Simulation summary

## Al2In2NP3 [Cm]
GFN1-xTB (tight binding) results
volume per atom: 21 Å3/atom

## TiTaC [P21/m]
r2SCAN+SOC results
volume per atom: 13 Å3/atom

## AlBP2 [P3m1], at 6 GPa
TM results
volume per atom: 15 Å3/atom

## ZrS [P4/nmm]
PET-OMat-S (machine-learned potential) results
volume per atom: 18 Å3/atom
experiment: volume = 19.88 Å³/atom (diffraction)

## AlAgTe2 [P-4m2]
PET-OMat-S (machine-learned potential) results
volume per atom: 31 Å3/atom
experiment: AlAgTe2 (I-42d): volume = 29.31 Å³/atom (diffraction)

## SnMoNb6 [Pm-3]
DFT (PBEsol) results
volume per atom: 18 Å3/atom

## Ni2IrY3 [P4/mmm]
HSE03 results
volume per atom: 19 Å3/atom

## CoNb5 [P4/mmm]
HSEsol results
volume per atom: 16 Å3/atom

## H2InIBr4 [P1]
r2SCAN+D3(BJ) results
volume per atom: 31 Å3/atom

## ordered AlAs0.25Sb0.75 [Amm2], at 2 GPa
revTPSS results
volume per atom: 27 Å3/atom

## Pd2GaAl2 [P-3m1]
DFT-LDA results
volume per atom: 15 Å3/atom

## Cu2ScYO2Se2 [P4mm]
r2SCAN meta-GGA results
volume per atom: 16 Å3/atom